tetragonal magnesium zinc oxide (MgZnO₂) (space group P-4m2), +1.5% (001) biaxial strain by PBE (remark: without LO-TO splitting) → highest optical phonon frequency at Γ 515 cm⁻¹
B2 AgCd by LDA (remark: without LO-TO splitting) → highest optical phonon frequency at Γ 146 cm⁻¹
Na3As-type Li₃P, ε_biax = +1% in the (11-20) plane, all other strains zero by PBEsol (remark: without LO-TO splitting) → highest optical phonon frequency at Γ 475 cm⁻¹
monoclinic Ge₂Si (space group C2/m) by GFN1-xTB (tight binding) (remark: without LO-TO splitting) → highest optical phonon frequency at Γ 385 cm⁻¹
trigonal cadmium mercury selenide (CdHgSe₂) (space group P3m1) by MACE-MPA-0 (machine-learned potential) (remark: without LO-TO splitting) → highest optical phonon frequency at Γ 160 cm⁻¹
trigonal Zn₃SeTe₂ (space group P3m1) by PET-OMAD-S+D3(BJ) (machine-learned potential) (remark: without LO-TO splitting) → highest optical phonon frequency at Γ 234 cm⁻¹
cubic tantalum silicide (TaSi) (space group Fm-3m) by r²SCAN (remark: without LO-TO splitting) → highest optical phonon frequency at Γ 359 cm⁻¹
zinc-blende GaAs (space group F-43m) by optB88-vdW (remark: without LO-TO splitting) → highest optical phonon frequency at Γ 252 cm⁻¹; vs measured: highest zone-centre phonon = 268.2 cm⁻¹ (far-infrared ellipsometry)